Simulation summary

* MgZnO2 [R-3m]: GLLB-SC computed E_g 4.90 eV [measured: Mg0.5Zn0.5O (alloy): band gap 4.5 eV (film)]
* AgCoTe₄ [P2₁/c, #14]: DFT (PBE) computed E_g 0.00 eV
* InGaTe2 [P-6m2]: PBE+D3(BJ) (remark: doubtful: the gap is so narrow that the bands may be crossed or inverted) computed E_g 0.13 eV
* TaCu₃Se₃S [R3m, #160], +1.5% (112̄0) biaxial strain, out-of-plane dimension fixed: DFT (PBEsol) average nearest-neighbor distance 2.360 Å, shortest S–X distance (X in the first shell) 2.310 Å, distance from S to its farthest first-shell neighbor 2.318 Å
* PbTe, sheet: HSE06@PBE ionization energy 4.47 eV
* CoFe₇ [Im3̄m, #229], under biaxial strain of -2% in the (001) plane: r2SCAN meta-GGA density 8.187 g/cm^3, average nearest-neighbor distance 2.457 Å, shortest Fe–X distance (X in the first shell) 2.457 Å, distance from Fe to its farthest first-shell neighbor 2.457 Å, ε_⊥ (normal to the (001) plane) 2.748 %
* K2Se3 [Cmc21], -2% biaxial strain in the (010) plane: DFT-LDA distance from K to its farthest first-shell neighbor 3.671 Å, ε_⊥ (normal to the (010) plane) 1.870 %
* BiNi₂InSb₂ [R3m, #160]: PET-OMat-S (machine-learned potential) Hill-averaged shear modulus G_H 19.40 GPa, Young's modulus (Voigt–Reuss–Hill average) 53.33 GPa, elastic stiffness c11 110.8 GPa, elastic stiffness c12 52.97 GPa, elastic stiffness c13 64.09 GPa, elastic stiffness c33 70.57 GPa
* potassium hexabromoselenate [Fm3̄m, #225]: r2SCAN meta-GGA enthalpy of formation -1.13 eV atom⁻¹
* EuCdZnP2 [P3m1], -3% biaxial strain in the (11-20) plane: DFT (PBEsol) cell volume per atom 19.8 A^3/atom
* HfGeTi₂S₈ [Pmm2, #25]: HSEsol computed E_g 0.87 eV
* MgZn4O5 [R3m]: MACE-MPA-0 (machine-learned potential) elastic stiffness c44 37.07 GPa, Voigt-Reuss-Hill Poisson ratio ν_VRH 0.347, speed of sound (longitudinal, polycrystalline) 6.135 km/s, speed of sound (shear waves, polycrystal) 2.969 km/s, elastic Debye temperature θ_D 429.3 K
* Mo₂WNbS₈ [P3m1, #156], under uniaxial strain of -0.75% in the [11̄00] direction: PBE+D3(BJ) average transverse strain 0.140 %
* NiO [R-3m], +3% uniaxial strain along [11-20]: DFT (PBEsol) lattice constant c 6.998 Å, density 7.043 g/cm^3, average nearest-neighbor distance 2.050 Å, shortest Ni–X distance (X in the first shell) 2.050 Å, distance from Ni to its farthest first-shell neighbor 2.074 Å, average transverse strain -1.111 % [measured: unstrained NiO (trigonal, R-3m): density 6.79 g/cm³ (296 K, X-ray density); unstrained NiO (trigonally distorted rock salt, R-3m): a = 2.956, c = 7.228 Å (hexagonal setting, powder X-ray diffraction)]
* 3C-silicon carbide [F4̄3m, #216], +1% (001) biaxial strain, out-of-plane dimension fixed: HSE06@PBE computed E_g 2.17 eV [measured: unstrained SiC (F-43m): band gap 2.3 eV]
* Ba₃B₂As₄ [P2₁2₁2₁, #19], pressure: 8 GPa: DFT (PBEsol) volume change -20.50 %
* In3GaAl2N6 [P3m1], -2% uniaxial strain along [0001]: MACE-MPA-0+D3(BJ) (machine-learned potential) energy difference ΔE with respect to the unstrained lattice 3.728 meV atom⁻¹, uniaxial stress σ (positive in tension) -4.369 GPa
* Si₂GeN₄ [P1, #1]: DFT (PBEsol) minimum optical phonon frequency ω_min at the Γ point (imaginary modes negative) 143.4 cm-1, average ε_∞ 4.600, directionally averaged long-wavelength refractive index 2.145
* ScNbO4 [P-4m2]: DFT (PBE) computed min. direct gap 2.229 eV [measured: ScNbO4 (monoclinic wolframite-type, P2/c): band gap 4.8 eV (powder, UV-vis diffuse reflectance)]
* hafnia [P4₂/nmc, #137], under uniaxial strain of -1.6% in the [100] direction: B3LYP computed E_g 6.60 eV [measured: unstrained HfO2 (phase not stated): band gap 5.68 eV]
* NbZrHfN₃ [P3m1, #156], under biaxial strain of +0.5% in the (0001) plane: DFT (PBE) ε_⊥ (normal to the (0001) plane) -0.456 %
* In₂SeS [P6̄m2, #187]: PBE+D3(BJ) minimum optical phonon frequency ω_min at the Γ point (imaginary modes negative) 20.11 cm-1
* CsCl-type MgPd [Pm-3m], +3% uniaxial strain along [001]: r2SCAN meta-GGA electronic DOS in a window of about ±0.2 eV centered on the Fermi energy 0.375 states/eV per atom, average Fermi velocity 6.604 10⁵ m/s, uniaxial stress σ (positive in tension) -1.381 GPa
* PtHfSe₄ [P3̄m1, #164]: DFT (PBE) electronic DOS in a window of about ±0.4 eV centered on the Fermi energy 0.147 states/eV per atom